Computed values

Crystal, Space group, Theory, Result, observed
skutterudite P12PrRu4, -, SCAN, lattice constant a 8.047 Å, a = 8.049 Å (skutterudite)
monoclinic zirconia, P21/c, SCAN, lattice constant a 5.154 Å; lattice constant b 5.223 Å; lattice constant c 5.327 Å; cell angle β 99.42 degrees, "a = 5.151, b = 5.212, c = 5.317 Å (high-resolution neutron powder diffraction, on the paper's own axes)"
Cu2O5S2Sc2Sr3, I4/mmm, vdW-DF-cx, lattice constant a 4.058 Å; lattice constant c 25.588 Å, "a = 4.076, c = 25.985 Å (diffraction)"
Pt2B, P63/mmc, optB88-vdW, lattice constant a 2.954 Å; lattice constant c 10.411 Å, -
K2FeGe3Se8, P21, vdW-DF-cx, lattice constant a 7.395 Å; lattice constant b 12.094 Å; lattice constant c 17.475 Å; cell angle β 95.82 degrees, -
gupeiite (triiron silicide), -, optB86b-vdW, lattice constant a 5.568 Å, a = 5.662 Å (diffraction)
chalcopyrite copper indium sulfide, -, r²SCAN, lattice constant a 5.526 Å; lattice constant c 11.133 Å, "a = 5.523, c = 11.125 Å (single crystal, powder X-ray diffraction)"
C15 Fe2Zr, Fd-3m, PBE0, lattice constant a 7.219 Å, a = 7.064 Å (C15)
Bi2MnTe4 (manganese bismuth telluride), R-3m, rVV10, lattice constant a 4.393 Å; lattice constant c 41.462 Å, "a = 4.314, c = 40.741 Å"
wüstite (iron(II) oxide), -, DFT-LDA, lattice constant a 2.740 Å; lattice constant c 8.127 Å, a = 4.341 Å (cubic)
titanium tin carbide MAX phase, -, rev-vdW-DF2, lattice constant a 3.160 Å; lattice constant c 13.678 Å, "a = 3.163, c = 13.675 Å"
beta-manganese monoboride, -, PBE+D3, lattice constant a 5.387 Å; lattice constant b 2.960 Å; lattice constant c 4.078 Å, "a = 5.539, b = 2.962, c = 4.127 Å (single crystal, 295 K, single-crystal X-ray diffraction, on the paper's own axes)"